First-principles data

crystal  space group  case  method  remark  result  lab value
MgZnF4  Cmmm  -  SevenNet-0 (machine-learned potential)  -  enthalpy of formation -2.89 eV atom⁻¹  -
stannite Cu2ZnSnSe4  -  external pressure of 6 GPa  DFT (PBEsol)  -  ΔV/V0 -7.292 %  -
Ga3AlP3As  R3m  +1% (0001) biaxial strain  DFT (PBEsol)  -  ΔE vs. the undeformed cell 2.193 meV atom⁻¹; direction-averaged in-plane stress σip (positive for tension) 1.778 GPa  -
Na2SnWO6  R-3  -  DFT (PBEsol)  -  enthalpy of formation -2.02 eV atom⁻¹  -
PrMn4C4  P42/n  -  DFT (PBE)  -  a-axis lattice constant 7.072 angstrom; unit-cell parameter c 3.640 angstrom  -
TaNb2N3  Cm  -  r2SCAN+rVV10  -  density of states within about 0.2 eV of the Fermi energy 0.056 states/eV per atom  -
Cd2MnZnO4  Cm  -  DFT (PBE)  -  density of states within about 0.2 eV of the Fermi energy 0.125 states/eV per atom; DOS spin polarization near EF 69.52 %; max. atomic spin moment ms 4.241 μ_B  -
BaSrTi2O6  Fm-3m  -  WC  -  atomic volume 12.2 A^3/atom  -
FePt2Li  P4/mmm  -  DFT (PBEsol)  not the ground state  bulk modulus B0 177 GPa  -
BaFe2N2O8  P1  -  PBE+U  -  a-axis lattice constant 4.751 angstrom; b-axis lattice constant 4.752 angstrom; unit-cell parameter c 8.093 angstrom  -
cubic CdSe  F-43m  -  DFT (PBE)  -  atomic volume 29.8 A^3/atom  CdSe (P63mc): volume 28.05 Å³/atom (diffraction)
zinc-blende BN  -  -1% (001) biaxial strain  GW (G0W0@LDA)  -  calculated minimum direct energy gap 10.97 eV  BN (hexagonal (layered), P63/mmc): smallest direct gap 6.42 eV (film, 300 K, photocurrent excitation spectroscopy)
mullite-type Bi2Al4O9  -  uniaxially strained by +2% along [010]  DFT (PBE)  -  me* 0.59 m₀  -
NaCuHfSe3  Pnma  -  DFT (PBEsol)  -  atomic volume 21.6 A^3/atom  volume 22.00 Å³/atom (diffraction)
CuH2N  I-4  at 2 GPa  DFT (PBEsol)  -  me* 1.37 m₀  -
CdZnW2O8  P2  uniaxially strained by -1.2% along [100]  PET-MAD-S 1.6 (machine-learned potential)  -  atomic volume 11.7 A^3/atom  -
KRb3Ni2O4  Amm2  +2.4% biaxial strain in the (001) plane, other dimensions held  SevenNet-l3i5 (machine-learned potential)  -  ΔE vs. the undeformed cell 4.101 meV atom⁻¹; direction-averaged in-plane stress σip (positive for tension) 1.114 GPa  -
Cr2WMoN4  Cm  -  PET-OMat-S (machine-learned potential)  -  bulk modulus B0 311 GPa  -
Nb2WReS8  P3m1  -  DFT-LDA  -  density of states within about 0.4 eV of the Fermi energy 0.525 states/eV per atom; max. atomic spin moment ms 0.032 μ_B  -
MgCdSn2O6  Cm  uniaxially strained by -3% along [100]  DFT (PBE)  doubtful  harmonic mean of the directional hole effective masses 5.342 m₀  -
In4S5Se  C2  -  HSE06@PBE  doubtful: the step to a band edge, which was taken from another method's bands, may not hold here  calculated minimum direct energy gap 0.813 eV  -
cubic CsPbF3  Pm-3m  +2% (001) biaxial strain  MACE-MPA-0 (machine-learned potential)  -  atomic volume 24.4 A^3/atom  unstrained CsPbF3 (Pm-3m): volume 22.12 Å³/atom (diffraction)
BiSbTe3  R3m  -  PBEsol+D3  -  atomic volume 32.2 A^3/atom  -
BaMg2P2  P-3m1  -  DFT (PBE)  -  atomic volume 25.4 A^3/atom  -